Calculated properties

Compound	Space group	Case	Method	Calculated direct gap E_g,dir [eV]	experiment
wurtzite boron phosphide	No. 186	(101̄0) slab, slab thickness = 5.5 Å	TPSS	1.717	BP (F-43m): smallest direct gap = 4.25 eV (film, photo- and electroreflectance)
monoclinic SnPtSSe₃	No. 6	free-standing 2D crystal, 1L nanosheet	HSE06@PBE	1.798	-
orthorhombic MgCd₂Te₃	No. 44	(010) slab, slab thickness = 20.6 Å	HSE06@PBE	2.237	-
orthorhombic ordered Sn₀.₅Ge₀.₂₅Si₀.₂₅O₂	No. 35	(010) slab, slab thickness = 9.6 Å	HSE06@PBE	2.527	-
cubic gallium nitride	-	(110) slab, slab thickness = 9.7 Å	DFT (PBEsol)	1.575	bulk GaN (zincblende, F-43m): band gap = 3.27 eV (direct)
KO3Br	R3m	-	DFT (PBE)	3.992	-
orthorhombic rubidium trisulfide	No. 36	(100) slab, slab thickness = 11.3 Å	HSE06@PBE	2.411	-
polar orthorhombic hafnium oxide	No. 29	(100) slab, slab thickness = 10.4 Å	DFT (PBEsol)	4.182	bulk HfO2 (phase not stated): smallest direct gap = 5.9 eV